Computed values

According to r2SCAN+rVV10, yttrium scandium aluminum nitride (YSc2AlN4) (P2/m) has a Voigt–Reuss–Hill shear modulus of 140.1 GPa, a VRH Young's modulus of 342.2 GPa, a Voigt-Reuss-Hill Poisson ratio ν_VRH of 0.221, a polycrystalline longitudinal elastic wave velocity vl of 9.122 km s⁻¹ and a transverse elastic wave velocity in the polycrystal of 5.457 km s⁻¹.
At the PBE+D3(BJ) level, InSbSe2Te (R3m) (remark: without LO-TO splitting) shows a highest phonon wavenumber at q = 0 (without LO–TO splitting) of 189 1/cm.
At the PBE+D3(BJ) level, berndtite (SnS2) (P-3m1) (-2.4% isotropic strain within the (0001) plane) shows a strain component in the direction normal to (0001) of 2.030 %.
According to HSE06@PBE, Hf2ZrSiS8 (Cm) has a calculated band gap of 1.92 eV.
When NiFe (alloy, Fm-3m) is measured, the saturation moment per atom is 1.64 μB (magnetic induction). At the LDA level, L10 NiFe (P4/mmm) (Cmmm symmetry prior to relaxation) shows a magnetization M of 1.51 μB per atom.
According to r2SCAN, PdSb2 (Pa-3) has a DOS near EF (about ±0.4 eV) of 0.310 states/eV per atom.
At the PET-OMAD-S (machine-learned potential) level, In4PN3 (P-43m) shows a Voigt–Reuss–Hill shear modulus of 38.72 GPa, a VRH Young's modulus of 103.7 GPa, an elastic stiffness coefficient c11 of 141.6 GPa, an elastic stiffness coefficient c12 of 90.25 GPa, an elastic stiffness coefficient c44 of 51.01 GPa and a Voigt-Reuss-Hill Poisson ratio ν_VRH of 0.339.
According to PBEsol, TiTaW2 (P-3m1) has an a of 4.500 Å, a lattice parameter c of 11.02 Å, a crystallographic density Dx of 15.38 g/cm³, a mean nearest-neighbour distance of 2.711 Å, a d_min(Ta–first shell) of 2.701 Å and a longest Ta bond length in the first coordination shell of 3.179 Å.